First-principles data

GGA-PBE gives rhombohedral octalithium plumbate [R-3] a mean electron mass of 0.67 electron masses.
LDA gives tetragonal strontium dioxide [I4/mmm] a mean electronic relative permittivity of 3.364, a long-wavelength refractive index (mean over directions) of 1.834 and a birefringence (extraordinary less ordinary index) of 0.076.
CHGNet 0.3.0 (machine-learned potential) predicts that rhombohedral Ti5Al2C3 [R-3m] (uniaxial [1-100] strain of -1%) has an energy relative to the unstrained cell of 0.529 meV/atom and a uniaxial stress, positive in tension of -1.327 GPa.
GLLB-SC gives trigonal ordered Mg0.5Cd0.5Te [P3m1] (pressurized to 2 GPa) a computed band gap of 2.6 eV.
r²SCAN predicts that ZnSnN2 [Pca21] has an energy relative to the Pna21 order of 79.93 meV/atom.
LDA predicts that cubic perovskite lead metastannate has a mean electron mass of 0.25 electron masses.
GGA-PBE predicts that hexagonal La2CoNi7Zn2 [P-6m2] has a computed band gap of 0.0 eV.
LAK gives VW2TaO8 [Cmm2] (remark: doubtful: it includes the strain energy of another functional's geometry) an energy of formation of -2.5 eV per atom.
GGA-PBE predicts that Heusler Ni2MnSn [Fm-3m] has a volume of 14 Å³ per atom. Experiment gives it a volume of 13.91 Å³/atom (diffraction).
GGA-PBEsol gives tetragonal Pb3Si [P-4m2] a density of 7.684 g/cm³, a mean distance to the nearest neighbour of 2.783 Å, a lattice constant a of 4.562 Å and a mean distance from the Pb site to its 4 nearest neighbours of 2.880 Å.
vdW-DF-C09 predicts that orthorhombic BaSrZrTiO6 [Pmm2] (uniaxial [001] strain of -0.75%) has an energy relative to the unstrained cell of 0.554 meV/atom and a uniaxial stress, positive in tension of -1.731 GPa.
rev-vdW-DF2 gives WMoS3Se [P3m1] a volume of 19 Å³ per atom.
GGA-PBEsol gives cubic CoCuRh4O8 [F-43m] (-2.25% axial strain along [001] at fixed cross-section) a mean distance to the nearest neighbour of 1.964 Å, a shortest distance from Co to its first shell of neighbours of 1.918 Å and a longest distance from Co to its first shell of neighbours of 1.918 Å.
PET-MAD-S 1.6 (machine-learned potential) predicts that Zr4HgGeC2 [P-6m2] has a bulk modulus of 115 GPa.
r²SCAN gives hexagonal W4Mo3N7 [P-6m2] (biaxial ε∥ = +2.4%, (11-20) plane) a lattice constant a of 2.903 Å, a lattice constant c of 20.66 Å, a density of 12.59 g/cm³, a mean distance to the nearest neighbour of 2.182 Å, a shortest distance from Mo to its first shell of neighbours of 2.251 Å and a strain normal to the (11-20) plane of -1.470 %.
GFN1-xTB (tight binding) gives orthorhombic boron monophosphide [Fmm2] an energy relative to the P63/mmc structure of 2.68 meV/atom.